Computed values

Q: What does PBEsol+D3(BJ) give for rock-salt MgS(110) in Fm-3m, No. 225 (9.2 Å thick film) (remark: doubtful: it includes the strain energy of another functional's geometry)?
A: The surface energy σ is 1.5 J/m^2.

Q: What does HSE06@PBE give for MgZn2Te3 in Cm?
A: The theoretical widest DOS gap near the Fermi level E_F is 2.177 eV and the theoretical HOMO-LUMO energy gap ΔE_HL is 2.177 eV.

Q: What does DFT-HSE06 give for a sheet of MgCl2?
A: The electron affinity is 1.7 eV.

Q: What does DFT-HSE06 give for a neutral V_S center in a sheet of HfS2 (36 atoms/cell)?
A: The electron affinity is 4.8 eV.

Q: What does DFT (LDA) give for FeZr2(101) in I4/mcm, No. 140 (10.4 Å thick film)?
A: The mean density of states in a window of roughly ±0.2 eV centred on E_F is 1.281 states/eV per atom.

Task: estimate the PET-MAD-S 1.6 (machine-learned potential) result for TaC in Immm, No. 71.
Answer: volume 11 Å³ per atom
Measurements on TaC (Fm-3m) find a volume of 11.04 Å³/atom (diffraction).

Q: What does DFT-PBE give for W2Nb(010) in Fmmm, No. 69 (9.1 Å thick film)?
A: The surface energy σ is 2.9 J/m^2.

Task: estimate the DFT-PBE result for a neutral Hf vacancy in Hf2CO in R-3m (28-atom cell, from the pure elements) (remark: doubtful: it includes the strain energy of another functional's geometry).
Answer: energy of formation 1.9 eV